First-principles data

We ran DFT-PBEsol on Cs3RbPd2H8 (P-4) and found that its calculated band gap is 3.01 eV. We ran DFT-PBEsol on LiYAuTl (F-43m, #216) (remark: doubtful: the gap is so narrow that the bands may be crossed or inverted) and found that its calculated band gap is 0.05 eV. When Ir7Zn (Fm-3m, #225) is calculated with DFT-HSE06, the calculated band gap is 0.00 eV. We ran PBEsol+D3(BJ) on KHS (R3m) and found that its calculated band gap is 3.14 eV. We ran rev-vdW-DF2+U on Al3VO4Cl4 (Fmm2) (on the lattice of Sc3VO4Cl4) and found that its calculated band gap is 2.54 eV. We ran HSEsol+SOC on HfPb2 (Cmcm) and found that its calculated band gap is 0.00 eV. We ran DFT-PBEsol on Mg2OS (Pmmn, #59) and found that its calculated band gap is 3.19 eV. When Ti2HfRh3 (P4/mmm, #123) is calculated with DFT (LDA), the calculated band gap is 0.00 eV. We ran DFT-PBEsol on Ag2ZnBr4 (I-4, #82) and found that its calculated band gap is 1.80 eV. When PbSe2 (Pa-3) (-1.2% biaxial strain in the (111) plane) is calculated with DFT-HSE06, the calculated band gap is 0.98 eV. When PbSnSeTe (Amm2, #38) ((010)-plane biaxial strain: -1%) is calculated with HSE12s, the calculated band gap is 0.34 eV. When RbCdTlCl6 (P312, #149) (fixed CsCdTlCl6 cell) is calculated with DFT-HSE06, the calculated band gap is 3.70 eV. We ran QSGW on ZrSnO4 (Cmmm, #65) (pressurized to 2 GPa) and found that its calculated band gap is 5.24 eV. When Sc3C2 (R-3m, #166) is calculated with OFR2, the calculated band gap is 0.00 eV. When NaAg3TiSe4 (P-43m, #215) is calculated with DFT-r2SCAN, the calculated band gap is 1.54 eV. We ran MS2 on Cs2CaI4 (I4/mmm) (+1.6% biaxial strain in the (001) plane, other dimensions held) and found that its calculated band gap is 4.22 eV. We ran DFT-HSE06 on Tl2CuAgS2 (P-4m2, #115) and found that its calculated band gap is 0.97 eV. When MgBeSn2P2As2 (P1, #1) is calculated with HISS+SOC, the calculated band gap is 1.87 eV. When AlVO4 (aluminum vanadate) (P2/c, #13) is calculated with HLE17, the calculated band gap is 1.50 eV. When Na2LiBi (P63/mmc, #194) is calculated with DFT-HSE06, the calculated band gap is 0.50 eV. We ran DFT-HSE06 on CdGa2Te2Se2 (C2, #5) and found that its calculated band gap is 1.90 eV. When ordered CdS0.5Se0.5 (P-4m2, #115) ((110)-plane biaxial strain: +1.5%) is calculated with DFT-HSE06, the calculated band gap is 1.66 eV. When SiP (silicon phosphide) (C2/m, #12) is calculated with LMBJ, the calculated band gap is 1.47 eV. Experiment gives SiP (Cmc21) a band gap of 1.71 eV. When ThO2 (thorium dioxide) (Fm-3m, #225) (uniaxial strain ∥ [111]: -2.25%, transverse dimensions constant) is calculated with RS-DDH, the calculated band gap is 6.58 eV. In the lab, unstrained ThO2 (fluorite (cubic), Fm-3m) shows a band gap of 5.4 eV (single crystal, spectroscopic ellipsometry).